Formula; Space group; Case; experiment; Method; Remark; Result
Si5GeN8; Pm; Al substituting for Si (site 1 of 5), 1 in 10; -; PBE; -; energy of substitution 1.33 eV
ordered Hg0.5Zn0.5Te; R3m; (11-20)-oriented surface, 6.7 Å slab; -; r2SCAN+D4; -; E_vac − E_CBM 3.90 eV
C4 Nb2 Ta1 Ti1; P2/m; Hf(Nb) (site 1 of 2), 25% Hf substitution; -; r2SCAN; -; "lattice constant a 5.467 Å; b lattice parameter 3.156 Å; cell parameter along the c axis 5.463 Å; ⟨d⟩ from the doped site to its 6 NNs 2.258 Å; relative change in volume per atom 1.291 %"
LiFeAs; P4/nmm; -; -; PBEsol; doubtful; electronic DOS in a window of about ±0.2 eV centered on the Fermi energy 0.629 states/eV per atom
I4 S1 Sb4 Se3; Pm; -; -; PBE+D3; -; heat of formation -0.54 eV/atom
chalcopyrite copper gallium selenide; I-42d; (110)-oriented surface, 3.9 Å slab; -; r2SCAN; -; VBM depth below vacuum 5.73 eV
Al1 Cu1 Ni1; Imm2; -; -; LDA; doubtful: it includes the strain energy of another functional's geometry; heat of formation -0.33 eV/atom
fluorite-type CoSi2; Fm-3m; (111) surface, 12.4 Å film; CoSi2 (Fm-3m): work function 4.77 eV (photoemission in ultrahigh vacuum); PBE; -; work function φ 5.01 eV